Simulation summary

With derived from HSE06, and from the study of doping limits (r2SCAN, against HSE06's band edges), we obtain for CaZn2Sb2 (calcium zinc antimonide) (P-3m1) a span between the two doping limits of 1.24 eV.

With r2SCAN+rVV10, we obtain for CuIn2AsSe2 (I-4m2) a net magnetic moment of 0.00 μB per atom.

With r2SCAN+rVV10, we obtain for Pb7SnTe8 (lead tin telluride) (Fm-3m) a volume of 33.9 Å³ per atom.

Calculations on La5AsSe4 (I4/mmm) with r2SCAN+rVV10 yield a net magnetic moment of 0.00 μB per atom.

Calculations on L21 MnPd2Sb with DFT-r2SCAN yield a largest atomic moment of 4.26 μB, a magnetisation of 0.78 T, a size of the spin polarisation at Fermi level of 8 % and a lead of parallel spins over the best other order of 24 meV per magnetic atom. In the lab, it shows an ordered moment of 4.4 μB (for Mn, magnetic and neutron diffraction study) and a saturation moment per atom of 1.1 μB (L2_1 Heusler).

Calculations on Mn2Er2O7 pyrochlore with DFT-r2SCAN yield a volume of 10.8 Å³ per atom. As measured, it has a volume of 10.94 Å³/atom (diffraction).

With DFT-r2SCAN, we obtain for the (101) In2TeSe4 surface (I4/m) a surface energy of 0.31 J/m².

Calculations on YRbP2O7 (P2_1/c) with DFT-r2SCAN yield a density of 3.25 g/cm³, an energy above competing phases of 0 meV/atom and a cohesive energy of 5.78 eV/atom.

Calculations on ZrSe3 (zirconium selenide) (P2_1/m) with vdW-DF-cx yield a volume of 23.3 Å³ per atom. When it is measured, the volume is 23.74 Å³/atom (diffraction).

With r2SCAN+rVV10, we obtain for the (110) chalcopyrite SnMgAs2 surface (against: GaAs) (remark: about 0.3 eV less on a face of like energy) a semilocal ionisation energy of 5.34 eV and a semilocal electron affinity of 4.33 eV.

Calculations on Rh13Cu3 intermetallic (Amm2) with DFT-r2SCAN yield a volume of 13.4 Å³ per atom.

Calculations on a (100) slab of Ti3Zn3C (titanium zinc carbide) (Fd-3m) with DFT-r2SCAN yield a surface energy of 2.27 J/m².